formula, space group, method, cell volume per atom [Å³/atom], experimental value
SbAsS3, #14, r²SCAN, 27.1, -
CaNiPd4, #187, r²SCAN, 17.3, -
CaY2S4, #119, r2SCAN+rVV10, 24.4, -
Au2Al3Si5, #35, r²SCAN, 19.7, -
Ge4Mo2O9, #55, r2SCAN+U, 13.8, -
Mo8O21, #5, r2SCAN+U, 14.5, -
CrTh2N3, #71, r²SCAN, 14.6, -
VWCr2, #225, r²SCAN, 13.2, -
CrTiF8, #2, r2SCAN+U+rVV10, 14.2, -
thiospinel CuFeCr4S8, -, r²SCAN, 17.4, volume 17.36 Å³/atom (diffraction)
Co2SiO4, #122, r²SCAN, 11.4, Co2SiO4 (Pnma): volume 10.56 Å³/atom (diffraction)
Sr3Y2Si3, #127, r²SCAN, 29.2, -
ScRu3Au, #13, r²SCAN, 15.7, -
ThC, #164, r²SCAN, 19.1, ThC (Fm-3m): volume 24.46 Å³/atom (diffraction)
Tl2PdTe2, #55, r2SCAN+rVV10, 29.2, -
GeSb, #164, r2SCAN+rVV10, 27.7, -